compound  symmetry  expt.  theory  average volume per atom [Å³ per atom]
cubic antiperovskite SnBa$_3$O  -  volume = 32.34 Å³/atom (diffraction)  LDA  30.3
NiFe$_3$Mn  I4mm  -  GGA-PBEsol  10.8